| formula | symmetry | system | method | V/N [A^3/atom] | lab value |
|---|---|---|---|---|---|
| monoclinic Ca4S7SeSn2 | #6 | - | GGA-PBEsol | 22.6 | - |
| tetragonal Al5P4Sb | #119 | - | vdW-DF3-opt2 | 22.2 | - |
| tetragonal Al7Rh | #123 | - | r2SCAN+SOC | 15.1 | - |
| tetragonal PtRh2V3 | #123 | - | HSE | 13.4 | - |
| Nb2Pd | Fmmm | -0.5% biaxial strain in the (100) plane | OFR2 | 16.4 | - |
| 2H-gallium arsenide | - | biaxial ε∥ = -1.5%, (11-20) plane | PET-OMAD-S+D3(BJ) (machine-learned potential) | 21.6 | unstrained GaAs (F-43m): volume 22.59 Å³/atom (diffraction) |
| rhombohedral Ge3Sn | #160 | - | DFT-LDA | 24.6 | - |
| cubic AlCuPt2 | #225 | - | HSE | 13.8 | - |
| orthorhombic B4GaN4Sb | #44 | - | GGA-PBEsol | 9.2 | - |
| tetragonal molybdenum monoboride | #141 | biaxial ε∥ = +1.6%, (100) plane | OFR2 | 10.5 | unstrained MoB (I41/amd): volume 10.23 Å³/atom (diffraction) |
| hexagonal AuIn2PtTi2 | #187 | - | MACE-MPA-0 (machine-learned potential) | 18.1 | - |
| rhombohedral ILi2O6Y | #148 | at p = 16 GPa | GGA-PBEsol | 10.3 | - |
| Cr2MoFe6Si3 | Immm | - | r²SCAN | 11.2 | - |
| MgSiPSb | I212121 | - | MACE-MPA-0+D3(BJ) (machine-learned potential) | 24.2 | - |
| monoclinic Na2RbS6Sc3 | #8 | - | rMS-RPBEl | 23.1 | - |
| orthorhombic BeO3Zn2 | #44 | - | r²SCAN | 10.0 | - |
| 2H-SnS2 | P-3m1 | -1.5% biaxial strain in the (0001) plane | rev-vdW-DF2 | 22.6 | - |
| tetragonal Ba2OP2Sr2 | #139 | - | GAM | 29.4 | - |
| rhombohedral AlAs4B3 | #160 | - | HSE | 15.7 | - |
| WC-type molybdenum mononitride | - | - | HSE | 9.8 | MoN (P63mc): volume 10.01 Å³/atom (diffraction) |
| cubic AlBaHfIr | #216 | - | PET-MAD-S 1.6 (machine-learned potential) | 20.3 | - |
| tetragonal Al4IrRh3 | #123 | - | GGA-PBEsol | 13.2 | - |
| rhombohedral HgSe2Te3Zn4 | #160 | - | Stillinger-Weber (force field) | 26.9 | - |
| hexagonal CRhV2 | #194 | - | DFT-LDA | 10.9 | - |
| La2SbTe | R3m | - | r²SCAN | 35.2 | - |
| orthorhombic Al2GaNP2 | #44 | at p = 1.5 GPa | GGA-PBEsol | 16.5 | - |
| tetragonal HfHg2Zr3 | #99 | - | MS-B86bl | 22.1 | - |
| BaSrPt2As2 | P-3m1 | - | optB88-vdW | 25.2 | - |
| orthorhombic Ag4Al | #71 | - | BEEF-vdW | 17.9 | - |
| tetragonal MgNbPt2 | #123 | - | GGA-PBEsol | 15.6 | - |
| CuNiGe3O8 | Cm | -0.75% biaxial strain in the (100) plane | r²SCAN | 10.1 | - |
| monoclinic BeMg3S2SeTe | #8 | uniaxial [010] strain of +0.8% | PET-OMat-S+D3(BJ) (machine-learned potential) | 23.2 | - |